| crystal | space group | system | experimental value | method | remark | result |
|---|---|---|---|---|---|---|
| ScNi4As2 | P42/mnm | - | - | PBE | - | volume 13.5 Å³/atom |
| Ga2AlSbAs2 | Imm2 | - | - | PBEsol+D3 | doubtful: it includes the strain energy of another functional's geometry | energy of formation -0.22 eV/atom |
| CuGe2Zn3O6 | P4mm | P = 6 GPa | - | LDA | doubtful | density of states within about 0.4 eV of the Fermi level 0.159 states/eV per atom |
| α-Al | - | - | shear modulus 25 GPa, Young's modulus 68.9 GPa (fcc, 298 K), Poisson's ratio 0.345 (isotropic), longitudinal speed of sound 6300 m/s (mean value), transverse speed of sound 3080 m/s (mean value), Debye temperature 428 K (fcc) | SevenNet-0 (machine-learned potential) | - | shear modulus (Hill average) 22.22 GPa; Young's modulus (Hill average) 61.06 GPa; Poisson's ratio (Hill average) 0.374; longitudinal speed of sound in a polycrystal 6.366 km/s; transverse speed of sound in a polycrystal 2.857 km/s; elastic Debye temperature 377.2 K |
| rock-salt LiCl | Fm-3m | under biaxial strain of +2.4% in the (110) plane, other dimensions fixed | unstrained LiCl (Fm-3m): band gap 9.4 eV | GW (G0W0 from PBE) | - | calculated band gap 8.86 eV |
| SnSi2Ge3 | Imm2 | -3% uniaxial strain along [010] | - | SevenNet-l3i5 (machine-learned potential) | - | energy relative to the unstrained cell 5.597 meV/atom; uniaxial stress, positive in tension -2.490 GPa |
| Mg7Sn | P-6m2 | - | - | PBEsol | - | volume 22.5 Å³/atom |
| ordered Mg0.25Zn0.75S0.5Se0.5 | Cm | - | - | PBEsol | - | density 4.251 g/cm³; mean distance to the nearest neighbour 2.379 Å; lattice constant a 13.12 Å; lattice constant b 3.926 Å; lattice constant c 6.812 Å; β of the conventional cell 99.85 ° |
| YAlO3 | R32 | - | - | PBE | doubtful | hole mass (harmonic mean over directions) 1.721 m_e |
| SnGe6C | P3m1 | - | - | PBEsol | - | energy of formation 0.26 eV/atom |
| CrHfCN | R3m | - | - | PBEsol | not the ground state | calculated band gap 0.00 eV |
| Co2SiO4 | Fd-3m | +2.4% biaxial strain in the (110) plane | unstrained Co2SiO4 (γ (spinel), Fd-3m): density 5.173 g/cm³ (296 K, X-ray diffraction) | PBEsol | - | density 5.193 g/cm³; mean distance to the nearest neighbour 1.781 Å; shortest distance from Co to its first shell of neighbours 2.062 Å; longest distance from Co to its first shell of neighbours 2.130 Å; strain normal to the (110) plane -2.257 % |
| Al3Mn | Pm-3m | - | - | PBEsol | - | elastic Debye temperature 568.7 K |
| InAuPdSn | P3m1 | lattice parameters set to InAuNiSn values | - | PBEsol | - | mean distance to the nearest neighbour 2.640 Å; mean distance from the Pd site to its 8 nearest neighbours 2.659 Å |
| LuAu2In | Fm-3m | - | - | PBE | - | density of states within about 0.2 eV of the Fermi level 0.419 states/eV per atom; mean Fermi velocity 9.007 10⁵ m/s |
| Zr2Ti2NbN5 | Immm | +3% biaxial strain in the (100) plane | - | MACE-MPA-0 (machine-learned potential) | - | energy relative to the unstrained cell 24.76 meV/atom; mean in-plane stress, positive in tension 11.64 GPa |